compound, symmetry, case, functional, remark, computed Eg [eV], experimental value
monoclinic RuRh₂Co₂Al₅ (010), Cm, 6.2 Å thin film, DFT (r2SCAN), -, 0.00, -
orthorhombic CoSeBr, Pmmn, "isolated sheet, 2 layers thick", HISS, -, 0.00, -
Ba₂Sr₂Zn, -, "(001) slab, with a thickness of about 13 Å, orientation given in the ordered crystal's own axes", DFT (LDA), -, 0.00, -
orthorhombic ZrSn₃O₈, Immm, -, hybrid DFT (HSE06), -, 3.62, -
tetragonal Cs₂SnCl₄I₂, I4/mmm, -, M06-SX, -, 2.85, -
rhombohedral V₄Mo₃ (0001), R-3m, 12.4 Å thin film, rMS-RPBEl, -, 0.00, -
Ta8Sn, I4/mmm, "(110) surface, 13.9 Å film", hybrid DFT (HSE06), -, 0.00, -
Lu2SbPO8, P-42m, -, TASK, -, 4.32, -
trigonal Ga₂AlAs₃ (10-10), P31m, 6.0 Å thin film, hybrid DFT (HSE06), -, 1.52, -
tetragonal HfAuAg (100), P4/nmm, 5.1 Å thin film, HISS+SOC, -, 0.00, -
monoclinic ordered Sn₀.₄Ge₀.₆Te, Cm, -, hybrid DFT (HSE06), -, 0.49, -
TiNiGa, P-62m, "(10-10) surface, 17.4 Å film", DFT (PBEsol), -, 0.00, -
tetragonal Cs₂IrClBr₅ (100), I4mm, 7.4 Å thin film, hybrid DFT (HSE06), -, 1.25, -
2H-YCuO₂ (11-20), P6₃/mmc, 7.0 Å thin film, DFT (LDA), -, 2.05, bulk YCuO2 (phase not stated): optical gap 3.5 eV
YMn3Ga4O12, Im-3, -, mTASK, not the ground state, 2.94, -
RuCoNi, C2/m, "(100) surface, 5.2 Å film", HISS, -, 0.00, -
tetragonal ordered Ta₀.₅Nb₂.₅W (100), I4/mmm, 11.4 Å thin film, DFT (r2SCAN), -, 0.00, -
tetragonal Rb₁₀CuAuO₄Te₂, I4/mmm, -, SCAN, -, 1.26, -
hexagonal MnSn, P6/mmm, -, HISS, -, 0.00, -
Fe3Pt2Ni, C2/m, -, LDA+SOC, -, 0.00, -
orthorhombic ZrP₂O₇, Pnnm, -, HSE03, -, 5.78, -
BaMgGa₃, -, "(100) slab, approx. thickness 14 Å, In instead of the outermost Ga", hybrid DFT (HSE06), -, 0.00, -
hexagonal Ti₆GeSi₂ (10-10), P-62m, 17.8 Å thin film, DFT (PBEsol), -, 0.00, -
NaSr3Sb2H, Immm, "(100) surface, 9.4 Å film", hybrid DFT (HSE06), -, 0.60, -
tetragonal La₂Sb (101), P4/nmm, 8.2 Å thin film, HSE03, -, 0.00, "bulk La2Sb (I4/mmm): band gap 0 eV (a metal, no gap)"
MnPdNi4, P-1, -, hybrid DFT (HSE06), -, 0.00, -
InGa2Te2Se, Cm, "sheet, 1 layer", optB88-vdW, -, 1.46, -
Ag2HgGeSe2Te2, C2, -, hybrid DFT (HSE06), -, 0.72, -
triclinic NbS₂F₂, P-1, "isolated sheet, 1 ML", HISS, -, 3.35, -
orthorhombic Nb₃VMo₂Si₄, Amm2, -, hybrid DFT (HSE06), -, 0.00, -
Sr4SbBr5, C2/m, "(010) surface, 4.6 Å film", hybrid DFT (HSE06), -, 2.17, -
tetragonal Ba₃Al₂O₆, I4/mmm, -, r²SCANh, -, 2.74, -